Calculated properties

Experiment gives BPO4 (I-4) a volume of 10.38 Å³/atom (diffraction). GGA-PBEsol predicts that cristobalite-like BPO₄ has an atomic volume of 10.7 A^3/atom.

DFT-LDA predicts that trigonal MgCd₂S₃ (space group P3̄m1, no. 164) (-1.5% biaxial strain in the (0001) plane) has an atomic volume of 18.2 A^3/atom.

HSEsol predicts that hexagonal ScZrZn₄Ga₂ (space group P6̄m2, no. 187) has a calculated band gap of 0.00 eV.

In the lab, Nb3Pt (Pm-3n) shows a volume of 17.13 Å³/atom (diffraction). DFT-LDA gives A15 Nb₃Pt (space group Pm3̄n, no. 223) an atomic volume of 16.6 A^3/atom.

HSE predicts that monoclinic MgAu₂SnSe₃Te (space group Cm, no. 8) has a calculated band gap of 0.45 eV.

GGA-PBEsol predicts that hexagonal RbBeAs (space group P6̄m2, no. 187) has an atomic volume of 23.8 A^3/atom.

DFT-LDA gives tetragonal BeHgS₂ (space group P4̄m2, no. 115) an average electron effective mass of 0.16 m_e.

DFT-LDA gives cubic Ba₂AlTaO₆ (space group Fm3̄m, no. 225) (remark: doubtful: it includes the strain energy of another functional's geometry) a formation enthalpy of -3.47 eV atom⁻¹.

HSE gives hexagonal TiBiSe₂ (space group P6̄m2, no. 187) (remark: without LO-TO splitting) a highest Γ-point phonon frequency of 343 cm^-1.

DFT-LDA gives Li3AgBr4 (space group I-42m) (remark: doubtful) a direction-averaged hole mass m_h (harmonic mean) of 1.132 m_e.

PET-OMat-S+D3(BJ) (machine-learned potential) gives orthorhombic MgZnSnO₄ (space group Imma, no. 74) a bulk elastic modulus of 142 GPa.

WC gives rhombohedral Na₂Li₂SrP₂ (space group R3̄m, no. 166) (remark: without LO-TO splitting) a highest Γ-point phonon frequency of 402 cm^-1.